| Compound | Space group | System | Theory | Result | lab value |
|---|---|---|---|---|---|
| NbO₄Si | No. 141 | - | harmonic phonons (r2SCAN, with PBEsol+U's Born charges) | lowest Γ-point optical phonon frequency (r2SCAN, negative if imaginary) 134 1/cm; ω_max(Γ) (r2SCAN, no LO-TO splitting) 1064 1/cm; minimum r2SCAN phonon frequency at cell-doubling zone-boundary points (negative if imaginary) 120 1/cm; max. imag. phonon freq. (r2SCAN, listed as negative, 0 if none) 0 1/cm; highest lattice vibrational frequency from the r2SCAN meta-GGA 1131 1/cm; average phonon frequency ⟨ω⟩ calculated with r2SCAN 483 1/cm | - |
| CrIrO₄ | No. 65 | - | r2SCAN+U | bulk modulus B0 246 GPa | - |
| (201̄)-oriented In₂S₅ surface | No. 12 | - | r2SCAN+rVV10 | VBM depth below vacuum 6.0 eV | - |
| Sr2Mn2O5 | Pbam | - | r2SCAN+U+rVV10 | maximum magnetic moment on an individual atom 3.17 Bohr magnetons; magnetization 0.00 T; FM stabilisation energy against the most favourable competing order -52 meV per magnetic atom | ordered moment 3.44 μB (for Mn, at 20 K, by neutron diffraction, on a powder) |
| Pd5B | P21/c | - | DFT-r2SCAN | shear elastic modulus 43 GPa; modulus of elasticity 119 GPa | - |
| ordered Mg₀.₇₅Zn₀.₂₅Te | No. 121 | Vac_Zn⁰, Zn-rich conditions | DFT-r2SCAN | formation energy 3.4 eV | - |
| HfTi4N6 | Cmcm | dilute Si solute | DFT-r2SCAN | enthalpy of solution of Si substituting for N 3.62 eV; ΔH_sol(Si on N site) at saturation 6.61 eV; volume change per Si atom substituting for N 6.7 Å3 | - |
| CoNb₄Se₈ | No. 194 | - | DFT-r2SCAN | volume per atom 20 Å³ per atom | - |
| (111̄)-oriented ordered GeSe₀.₂S₀.₈ surface | No. 12 | - | r2SCAN+rVV10 | E_surf 0.3 J m-2 | - |
| (101̄0)-oriented lonsdaleite Si surface | - | - | r2SCAN+rVV10 | electron affinity (semilocal DFT) 4.19 eV; ionization energy (IE) calculated with a semilocal XC functional 4.75 eV | Si (Fd-3m): electron affinity 4.05 eV (bulk); Si (phase not stated): ionisation energy 5.1 eV (photoemission threshold) |
| (110)-oriented Au₄Cd₂Sr surface | No. 139 | - | DFT-r2SCAN | E_surf 0.8 J m-2 | - |
| (010)-oriented Hg₃Mg₈S₁₂Zr surface | No. 1 | - | DFT-r2SCAN | E_surf 0.4 J m-2 | - |
| HgCd4Te5 | R3m | - | DFT-HSE06 | calculated electronic band gap 1.0 eV | HgCd4Te5 (alloy, F-43m): band gap 1.05 eV (300 K, optical transmission) |
| LaN₂OTa | No. 1 | - | DFT-r2SCAN | theoretical density 9.08 g/cm³; formation energy ΔEcp relative to the most competing phases -75 meV atom⁻¹; E_coh 7.11 eV atom⁻¹ | - |
| (110)-oriented Sb₃₁Si₁₆SnZn₁₆ surface | No. 5 | - | DFT-r2SCAN | E_surf 0.7 J m-2 | - |
| As₄Li₅ | No. 12 | Oᵢ | DFT-PBEsol | interstitial oxygen binding energy 2.39 eV; relaxation volume of one O interstitial 8.1 Å3; net cell magnetic moment change ΔM for one added O atom 0.00 Bohr magnetons | - |
| Ba₂CrMoO₆ | No. 225 | - | DFT-r2SCAN | bulk modulus B0 174 GPa | - |
| ordered BSe₀.₉₃₇₅S₀.₀₆₂₅ | No. 8 | - | r2SCAN+D4 | volume per atom 16 Å³ per atom | - |
| B₆Hf₂Sc | No. 191 | - | DFT-r2SCAN | theoretical density 8.69 g/cm³; formation energy ΔEcp relative to the most competing phases -10 meV atom⁻¹; E_coh 7.02 eV atom⁻¹; total density of states (TDOS) at EF 0.15 per eV per atom | - |
| spinel Al₂CdO₄ | - | - | DFT-HSE06 | calculated Eg^dir 4.49 eV | - |
| Cl₃GdI₃Na₃ | No. 146 | - | r2SCAN+rVV10 | theoretical density 3.77 g/cm³; formation energy ΔEcp relative to the most competing phases 65 meV atom⁻¹; E_coh 3.49 eV atom⁻¹ | - |
| OSeTh | No. 129 | - | DFT-r2SCAN | magnetization M 0.0 μB per atom | - |
| As₂STe₂ | No. 166 | - | r2SCAN+D4 | shear elastic modulus 22 GPa; modulus of elasticity 54 GPa | - |
| B₂MgO₆Sr₂ | No. 12 | - | DFT-HSE06 | calculated electronic band gap 6.5 eV | optical gap 7.21 eV (single crystal, UV cut-off edge in transmission) |